Computed values

crystal, symmetry, system, experimental value, functional, remark, result
ordered In0.5Ga1.5O3, Cm, -, "In0.5Ga1.5O3 (alloy, monoclinic beta-Ga2O3 type (dominant), C2/m): band gap 4.55 eV (film)", HSE06@PBE, -, calculated largest Eg near the Fermi energy 3.651 eV; calculated HOMO-LUMO gap 3.651 eV
MgScGaO4, R3m, "Pb on the Ga site (PbGa), 1 in 4", -, HSE06 hybrid DFT, -, calculated largest Eg near the Fermi energy 1.837 eV; calculated HOMO-LUMO gap 0.454 eV; cell spin magnetic moment 0.996 Bohr magnetons; maximum site-projected spin moment 0.200 Bohr magnetons
aluminum orthoniobate, Pbcn, "Cl on the O site (ClO) (next to 1 Al and 2 Nb), 1 in 32", -, LAK, -, calculated largest Eg near the Fermi energy 3.284 eV; calculated HOMO-LUMO gap 0.000 eV
6H-zinc monosulfide, -, -, band gap 3.84 eV (6H), PBE0@PBE, -, calculated largest Eg near the Fermi energy 3.959 eV; calculated HOMO-LUMO gap 3.959 eV
ordered W0.75Mo0.25Se2, Pmm2, "Bi on the Se site (BiSe) (site 3 of 4), 1 in 16", -, DFT (PBE), "doubtful: the moment doesn't fit the electron count, so bands are partly filled on this k-mesh", calculated largest Eg near the Fermi energy 0.556 eV; calculated HOMO-LUMO gap 0.000 eV
Sb2SSeI2, Pmn2_1, "Si on the Sb site (SiSb) (3-fold site), 1 in 8", -, r2SCAN+D3(BJ), -, calculated largest Eg near the Fermi energy 0.921 eV; calculated HOMO-LUMO gap 0.921 eV
BaAgBi, P63/mmc, "Sr substituting for Ba, 1 in 8", -, HSE06 hybrid DFT, -, calculated largest Eg near the Fermi energy 0.295 eV; calculated HOMO-LUMO gap 0.295 eV
cubic strontium titanium trioxide, -, "Na on the Sr site (NaSr), 1 in 8", undoped SrTiO3 (Pm-3m): band gap 3.2 eV (bulk), PW91, -, calculated largest Eg near the Fermi energy 1.836 eV; calculated HOMO-LUMO gap 0.000 eV
lutetium orthoniobate, P2/c, "neutral vacant O site (VO) (4-fold site), 24-atom cell", -, HSE06@PBE, -, calculated largest Eg near the Fermi energy 3.114 eV; calculated HOMO-LUMO gap 1.906 eV
Na3BiO4, Cmmm, "N on the O site (NO) (6-fold site), under -0.8% of biaxial strain in the (001) plane (on the ordered crystal's own axes), 25% N", "undoped Na3BiO4 (monoclinic, P2/c): band gap 2.61 eV (powder)", HSE06@PBE, -, calculated largest Eg near the Fermi energy 1.538 eV; calculated HOMO-LUMO gap 1.329 eV; cell spin magnetic moment 1 Bohr magnetons; maximum site-projected spin moment 0.276 Bohr magnetons
ordered In0.5GaAl0.5O3, Cm, "neutral vacant O site (VO) (next to 2 Al, 1 Ga and 1 In), 30-atom cell", -, HSE06@PBE, -, calculated largest Eg near the Fermi energy 3.052 eV; calculated HOMO-LUMO gap 3.052 eV
TiSn2S4Se2, P3m1, -, -, PBEsol0, -, calculated largest Eg near the Fermi energy 1.518 eV; calculated HOMO-LUMO gap 1.518 eV
ordered Hf0.5Zr0.5S2, P-3m1, "P on the S site (PS) (next to 3 Hf), under +1.5% of biaxial strain in the (0001) plane, 1 in 16", -, HSE06 hybrid DFT, -, calculated largest Eg near the Fermi energy 0.876 eV; calculated HOMO-LUMO gap 0.000 eV
Sn3Si3N8, P-6, "In substituting for Si, 1 in 6", -, DFT (PBEsol), doubtful, calculated largest Eg near the Fermi energy 1.255 eV
LuInAsCl, -, sheet, -, WC, -, calculated largest Eg near the Fermi energy 1.612 eV; calculated HOMO-LUMO gap 1.612 eV
Li3GaAl2O6, C2/m, -, -, HSE06@PBE, -, calculated largest Eg near the Fermi energy 6.990 eV; calculated HOMO-LUMO gap 6.990 eV
HfSiC2, P63mc, "neutral Si-on-C antisite (next to 1 Hf and 3 Si), under +0.8% of biaxial strain in the (0001) plane (on the ordered crystal's own axes), 32-atom cell", -, HSE06 hybrid DFT, -, calculated largest Eg near the Fermi energy 1.357 eV; calculated HOMO-LUMO gap 1.357 eV
In2AlSb3, P3m1, -, -, revTPSS, -, calculated largest Eg near the Fermi energy 0.300 eV; calculated HOMO-LUMO gap 0.300 eV
GeSi2N4, Pm, -, -, DFT (PBEsol), -, calculated largest Eg near the Fermi energy 3.461 eV; calculated HOMO-LUMO gap 3.461 eV
2H delafossite copper aluminum dioxide, -, "Ga on the Al site (GaAl), 1 in 8", -, PBE0, -, calculated largest Eg near the Fermi energy 3.948 eV; calculated HOMO-LUMO gap 3.948 eV
ordered Zn0.25Cd0.75O, P-43m, -, "Zn0.25Cd0.75O (alloy, Fm-3m): optical gap 2.8 eV", HSE06 hybrid DFT, -, calculated largest Eg near the Fermi energy 1.202 eV; calculated HOMO-LUMO gap 1.202 eV
Zn2Sn3O8, P6_3mc, "Ga on the Zn site (GaZn) (4-fold site), 1 in 4", -, DFT (PBEsol), -, calculated largest Eg near the Fermi energy 0.907 eV; calculated HOMO-LUMO gap 0.000 eV
In3P2As, Imm2, "neutral As-on-P antisite, 30-atom cell", -, HSEsol, -, calculated largest Eg near the Fermi energy 0.933 eV; calculated HOMO-LUMO gap 0.933 eV
ordered W0.25Mo0.75S1.25Se0.75, Cm, -, -, PBE0, -, calculated largest Eg near the Fermi energy 2.034 eV; calculated HOMO-LUMO gap 2.034 eV